Zn3P2S8 (P-4n2), on the r2SCAN structure by QSGW → computed bandgap 4.70 eV; vs measured: band gap 3.12 eV (optical)
β-Ti3Au (Pm-3n) by revTPSS → cell volume per atom 16.2 Å³ per atom; vs measured: volume 16.54 Å³/atom (diffraction)
titanium trisulfide (TiS3) (P21/m) by r2SCAN → unit-cell parameter a 5.035 angstrom, unit-cell parameter b 3.414 angstrom, c-axis length 9.043 angstrom, beta 97.44 deg; vs measured: a = 4.973, b = 3.405, c = 8.815 Å (powder XRD at room temperature, on the paper's own axes)
ferruccite (sodium tetrafluoroborate) (Cmcm) by vdW-DF3-opt2 → computed bandgap 7.94 eV
titanium dibromide (TiBr2) (P-3m1) by PBE → computed bandgap 0.07 eV
Ba4Ge3S9Cl2 (P63) by rev-vdW-DF2 → unit-cell parameter a 9.794 angstrom, c-axis length 12.043 angstrom; vs measured: a = 9.82, c = 12.054 Å (293 K, diffraction)
C54 titanium disilicide (Fddd) by r2SCAN → unit-cell parameter a 4.780 angstrom, unit-cell parameter b 8.226 angstrom; vs measured: a = 4.8, b = 8.268, c = 8.552 Å (diffraction, on the paper's own axes)
tiemannite (mercury selenide) by PBE0 → cell volume per atom 29.4 Å³ per atom; vs measured: volume 28.15 Å³/atom (diffraction)
Fe2P-type palladium silicide by HSEsol → unit-cell parameter a 6.402 angstrom, c-axis length 3.465 angstrom; vs measured: a = 6.493 Å (Fe2P type)
Ga2SnGeS6 (Fdd2) by PBE → cell volume per atom 25.4 Å³ per atom; vs measured: volume 23.79 Å³/atom (298 K, diffraction)
rock-salt NbC (Fm-3m) by optB86b-vdW (remark: the same as without the splitting, since it is a metal in optB86b-vdW) → ω_max(Γ) with LO-TO splitting 530 cm⁻¹
HfAu (P4/nmm) by PBE → cell volume per atom 19.6 Å³ per atom
rhombohedral Bi2Te3 (R-3m) by r2SCAN+D4 → unit-cell parameter a 4.400 angstrom, c-axis length 31.706 angstrom; vs measured: a = 4.38, c = 30.5 Å (rhombohedral)
Cr2GeC MAX phase (P63/mmc) by PBE → cell volume per atom 11.3 Å³ per atom
cubic rubidium hexabromostannate by PBE+D3 → cell volume per atom 33.9 Å³ per atom
C16 Zr2Ni (I4/mcm) by LDA → formation energy per atom -0.36 eV/atom; vs measured: formation enthalpy -0.386 eV/atom (powder, calorimetry)
Heusler Ru2MnGa (Fm-3m) by PBEsol → Mn spin magnetic moment ms 2.46 μB
chalcopyrite silver aluminum telluride by BEEF-vdW → cell volume per atom 32.2 Å³ per atom; vs measured: volume 29.31 Å³/atom (diffraction)
chalcopyrite zinc germanium arsenide by SCAN → formation energy per atom -0.19 eV/atom; vs measured: formation enthalpy -73.2 kJ/mol
cotunnite-type stannous chloride by PBE → formation energy per atom -1.04 eV/atom; vs measured: formation enthalpy -325.1 kJ/mol, or -1.123 eV/atom (298 K, tabulated standard enthalpy of formation)
Cu (Fm-3m) by optB86b-vdW → elastic tensor component C33 188 GPa, elastic tensor component C44 83.1 GPa, elastic tensor component C66 83.1 GPa; vs measured: C44 74.64 GPa (fcc, 300 K, electromagnetic acoustic resonance), C66 75.2 GPa (single crystal)
barium nickel tantalate (Ba3NiTa2O9) (P-3m1) by HSE06 (remark: in its own antiferromagnetic order) → magnetization M 0.00 μB per atom
2H-WSe2 (P63/mmc) by revTPSS → formation energy per atom -0.58 eV/atom; vs measured: formation enthalpy -190.2 kJ/mol (298.15 K, third-law evaluation of vapour pressures at 1173-1423 K, uncertainty 10 kJ/mol, Knudsen effusion)
tetragonal spinel lithium zinc niobate (P4322) by r2SCANh (remark: of the electrons alone, at long wavelengths) → refractive index (RI) 2.00, Δn 0.0377
Bi2MoO6 (P21/c) by PBE → ε∞ 5.38
RbSb (P212121) by BLYP → cell volume per atom 48.6 Å³ per atom; vs measured: volume 42.17 Å³/atom (diffraction)
Heusler Rh2MnSn (Fm-3m) by vdW-DF2 (remark: in its own antiferromagnetic order) → magnetization M 0.00 μB per atom; vs measured: saturation moment per atom 0.775 μB (Heusler, 5 K)
CsLaP4O12 (P21) by HSE06 → computed direct band gap 7.18 eV
spinel zinc chromite by r2SCAN → cell volume per atom 10.3 Å³ per atom; vs measured: volume 10.32 Å³/atom (298 K, diffraction)
monoclinic cesium dihydrogen phosphate (P21/m) by revPBE+D3 → computed bandgap 5.43 eV
cesium tetrachlorocuprate (Cs2CuCl4) (Pnma) by PBEsol (remark: in its own antiferromagnetic order) → magnetization M 0.00 μB per atom; vs measured: Cs2CuCl4 (I4/mmm): saturation moment per atom 0.1457 μB (along c, 2 K, magnetometry)
chromium(III) oxychloride (CrOCl) (Pmmn) by BLYP (remark: it relaxed far from the starting structure) → formation energy per atom -1.71 eV/atom; vs measured: formation enthalpy -566.47 kJ/mol (298 K)